Formula  Symmetry  Method  Remark  Result  expt.
ilmenite-type O$_{3}$SbTl  R$\bar{3}$, rhombohedral  r2SCAN+rVV10  -  formation energy per atom -1.43 eV per atom  -
F$_{14}$Pt$_{2}$Xe$_{3}$  P1, triclinic  r2SCAN+D4  -  net spin moment 0.00 μB/atom  -
Au$_{3}$Cs$_{2}$HP$_{2}$  R$\bar{3}$m, rhombohedral  r2SCAN+rVV10  -  net spin moment 0.00 μB/atom  -
Li$_{4}$WO$_{5}$ (lithium tungsten oxide)  P$\bar{1}$, triclinic  r2SCANh  -  calculated energy band gap 4.89 eV  optical gap 4.12 eV (powder, absorption onset in UV-Vis diffuse reflectance)
CdTe  P6422  r2SCAN+rVV10  -  D$_{calc}$ 6.47 g/cm^3; ΔE vs. competing phases 72 meV per atom; cohesive energy (E$_{coh}$) 2.36 eV per atom  CdTe (F-43m): cohesive energy 99 kcal/mol; CdTe (ZnS type (cubic), F-43m): density 5.858 g/cm³ (powder, 301 K, X-ray diffraction)
NiTa$_{2}$S$_{5}$ (nickel tantalum sulfide)  Cmcm, orthorhombic  DFT (r2SCAN)  -  net spin moment 0.00 μB/atom  -
Tl$_{2}$TaF$_{7}$ (thallium tantalum fluoride)  P$\bar{4}$m2, tetragonal  hybrid DFT (HSE06)  -  calculated energy band gap 5.79 eV  -
ZrRhSi (zirconium rhodium silicide)  Pnma, orthorhombic  DFT (r2SCAN)  -  V/N 16.0 Å³/atom  -
double perovskite LiO$_{6}$OsSr$_{2}$  -  DFT (r2SCAN)  -  formation energy per atom -2.24 eV per atom  -
NbSn4  P4/mmm  DFT (r2SCAN)  -  D$_{calc}$ 7.31 g/cm^3; ΔE vs. competing phases 68 meV per atom; cohesive energy (E$_{coh}$) 3.90 eV per atom; density of states at the Fermi energy 0.40 per eV per atom  -
Cl$_{2}$F$_{4}$IrK  P4$_{2}$/mcm, tetragonal  a test of r2SCAN's magnetic order (no splitting calculated)  -  HSE06 mean altermagnetic band splitting 0.000 eV  -
FeIn$_{2}$AlO$_{6}$ (iron indium aluminum oxide)  P$\bar{6}$m2, hexagonal  r2SCAN+U  -  highest magnetic moment on any atom 3.81 Bohr magnetons; magnetization 0.00 T; magnetic energy difference ΔE = E$_{other}$ − E$_{FM}$ (lowest-energy other order) -206 meV per magnetic atom  -
ScMoFeB2  Cmmm  DFT (r2SCAN)  the magnetic order is undecided  net spin moment 0.33 μB/atom  -
Cs$_{3}$AgI$_{4}$ (cesium silver iodide)  I$\bar{4}$3m, cubic  an optimally tuned hybrid (PBE-based)  -  tuned SR EXX fraction 41.9 %; Wannier function spread (tuning orbital) 7.51 Å²  -
Li$_{2}$MnAlH$_{6}$ (lithium manganese aluminum hydride)  P$\bar{3}$m1, trigonal  DFT (r2SCAN)  -  D$_{calc}$ 1.89 g/cm^3; cohesive energy (E$_{coh}$) 2.65 eV per atom  -
RbCu3O2  P-3m1  hybrid DFT (HSE06)  -  calculated lowest direct bandgap 2.82 eV  -
Cd$_{2}$Cl$_{2}$CsP  P$\bar{4}$m2, tetragonal  hybrid DFT (HSE06)  -  calculated energy band gap 2.28 eV  -
CsTlO2  R-3m  an optimally tuned hybrid with spin-orbit coupling  -  calculated energy band gap 2.48 eV  -
Ca$_{3}$Na$_{2}$O$_{10}$Si$_{3}$  C2/c, monoclinic  DFT (r2SCAN)  -  V/N 13.1 Å³/atom  volume 13.76 Å³/atom (diffraction)
Sr$_{2}$HoBiO$_{6}$ (strontium holmium bismuth oxide)  P2$_{1}$/c, monoclinic  DFT-PBE  -  formation energy per atom -2.43 eV per atom  -
CuSiO3  C2/c  constrained RPA (on PBEsol's bands without spin)  -  partially screened Coulomb interaction U of the frontier d bands (cRPA) 2.8 eV; U/W for the frontier d manifold in the constrained random-phase approximation 2.07; ratio (cost of electron transfer between two ions)/(orbital broadening by hopping) 2.30  -
intermetallic CaAuSn  Imm2, orthorhombic  DFT-PBE  -  net spin moment 0.00 μB/atom  -
BrScSe  P3m1, trigonal  r2SCAN+rVV10  -  D$_{calc}$ 4.24 g/cm^3; ΔE vs. competing phases 42 meV per atom; cohesive energy (E$_{coh}$) 4.72 eV per atom  -
VTcCl$_{6}$ (vanadium technetium chloride)  P31m, trigonal  r2SCAN+U  -  highest magnetic moment on any atom 2.14 Bohr magnetons; magnetization 0.00 T  -
cubic sodium tetraselenophosphate  I$\bar{4}$3m, cubic  r2SCAN+rVV10  -  D$_{calc}$ 3.64 g/cm^3; ΔE vs. competing phases -24 meV per atom; cohesive energy (E$_{coh}$) 3.12 eV per atom  -
intermetallic Ti$_{2}$TaMnOs$_{4}$  I4/mmm, tetragonal  DFT (r2SCAN)  -  V/N 14.7 Å³/atom  -
UMgOs2  Fm-3m  DFT-PBE  -  net spin moment 0.21 μB/atom  -
zinc molybdate  P$\bar{4}$3m, cubic  r2SCAN+D4  -  formation energy per atom -1.95 eV per atom  ZnMoO4 (P-1): formation enthalpy -1139.7 kJ/mol, or -1.9687 eV/atom
Cs3Sr2Br2Cl5  I4/mmm  r2SCAN0  -  net spin moment 0.00 μB/atom  -
vanadium phosphorus triselenide  R$\bar{3}$, rhombohedral  r2SCAN linear response  -  width of the magnon spectrum calculated by linear response 124 meV; θ$_{CW}$ (linear response) -585 K; magnon velocity from linear response 47.6 km s⁻¹  -
EuBe$_{3}$Al$_{2}$O$_{7}$ (europium beryllium aluminum oxide)  Cm, monoclinic  DFT (r2SCAN)  -  calculated energy band gap 1.78 eV  -
indium niobate  P2/c, monoclinic  r2SCAN+rVV10  -  V/N 12.0 Å³/atom  volume 11.96 Å³/atom (diffraction)